PBE+D3(BJ) gives a two-dimensional structure of InSbTe3 (space group No. 160) (1L) (remark: doubtful) a valence band maximum below the vacuum level of 5.18 eV.

In experiments on SrTiO3 (I4/mcm), the band gap is 3.26 eV (perovskite, single crystal, 3 K, optical absorption). DFT-HSE06 predicts that tetragonal strontium titanium trioxide has a calculated VBM–CBM gap of 3.32 eV.